Computed values

crystal  space group  system  lab value  method  remark  result
Fe2Ni  C2/m, monoclinic  +1% biaxial strain in the (001) plane, other dimensions held  -  MACE-MPA-0 (machine-learned potential)  -  E(ε) − E(0) 2.378 meV per atom; direction-averaged in-plane stress σip (positive for tension) 3.239 GPa
In2Ga3N2As3  Imm2, orthorhombic  -  -  PET-OMAD-S (machine-learned potential)  -  bulk modulus K 86 GPa
WO3  Pm-3m  -0.5% uniaxial strain along [110]  -  PET-OMAD-S (machine-learned potential)  without LO-TO splitting  highest optical phonon frequency at Γ 590 cm^-1
ScInN2  P4/mmm  -  -  DFT-LDA  -  lowest zone-center optical phonon frequency (negative if imaginary) 149.8 cm^-1
TiSnS4  P3m1, trigonal  +1% biaxial strain in the (0001) plane  -  MACE-MPA-0+D3(BJ) (machine-learned potential)  -  E(ε) − E(0) 2.129 meV per atom; direction-averaged in-plane stress σip (positive for tension) 1.617 GPa
cassiterite (SnO2)  -  +1.6% biaxial strain in the (001) plane, other dimensions held  -  rigid-ion Morse (force field)  -  E(ε) − E(0) 8.920 meV per atom; direction-averaged in-plane stress σip (positive for tension) 7.165 GPa
zincblende NbN  -  -  -  AM05  -  density of states within about 0.2 eV of the Fermi energy 0.692 states/eV per atom; Fermi-surface average of vF 3.719 10⁵ m/s; energy relative to wurtzite 45.96 meV per atom
tetragonal InTe  -  -2.25% uniaxial strain along [110], other dimensions held  -  DFT (PBE)  -  E(ε) − E(0) 2.396 meV per atom; axial stress under uniaxial loading (tensile positive) -0.842 GPa
KSrCO3F  P-6m2  +1.5% uniaxial strain along [0001]  -  DFT (PBEsol)  -  total (electronic + ionic) dielectric constant 11.8
YReOs2Si2  Cmmm, orthorhombic  -  -  DFT (PBE)  -  density of states within about 0.2 eV of the Fermi energy 0.718 states/eV per atom
cubic CsPbF3  -  +1% uniaxial strain along [111]  unstrained CsPbF3 (Pm-3m): volume = 22.12 Å³/atom (diffraction)  MACE-MPA-0 (machine-learned potential)  -  volume 23.7 Å3/atom
BaAu2  P6/mmm, hexagonal  -  -  DFT (PBEsol)  -  E_f -0.67 eV atom⁻¹
HfTi4N5  C2/m, monoclinic  -  -  SevenNet-l3i5 (machine-learned potential)  -  lowest zone-center optical phonon frequency (negative if imaginary) 123.4 cm^-1
Re2SSe3  P3m1  on the lattice of W2SSe3  -  rVV10  -  computed band gap 0.00 eV
AgO  P4_2/mmc, tetragonal  -  AgO (C2/c): volume = 13.33 Å³/atom (diffraction)  DFT-LDA  -  volume 13.8 Å3/atom
hexagonal-diamond Ge  P6_3/mmc, hexagonal  +1.2% biaxial strain in the (0001) plane  -  hybrid DFT (HSE06)  -  computed band gap 0.18 eV
W2MoS6  P3m1, trigonal  +1.5% biaxial strain in the (0001) plane  -  PET-MAD-S 1.6+D3(BJ) (machine-learned potential)  without LO-TO splitting  highest optical phonon frequency at Γ 435 cm^-1
ZrTiN2  P2/m, monoclinic  +2.4% uniaxial strain along [001]  -  DFT-LDA  -  density of states within about 0.4 eV of the Fermi energy 0.374 states/eV per atom
HfZr2TiO8  Cm, monoclinic  -  -  DFT (PBE)  -  unit cell dimension a 11.20 angstrom; lattice constant b 3.974 angstrom; cell parameter along the c axis 7.913 angstrom; ρ 5.410 g/cc; average nearest-neighbor distance 2.017 angstrom; conventional-cell β 110.7 °
MgSn5O6  Pm, monoclinic  -  -  MACE-MPA-0+D3(BJ) (machine-learned potential)  without LO-TO splitting  highest optical phonon frequency at Γ 517 cm^-1
TiMo3Se8  P-6m2, hexagonal  -  -  rVV10  -  E_f -0.67 eV atom⁻¹
ZrW2TiSi4  Pm, monoclinic  -  -  DFT (PBE)  -  density of states within about 0.2 eV of the Fermi energy 0.668 states/eV per atom
BiSbTe3  -  nanosheet  -  HSE06@PBE  -  computed band gap 1.19 eV
Li3Ni2SbO6  C2/m, monoclinic  on the lattice of Li3Zn2SbO6  -  AM05  -  magnetization M 0.33 μB/atom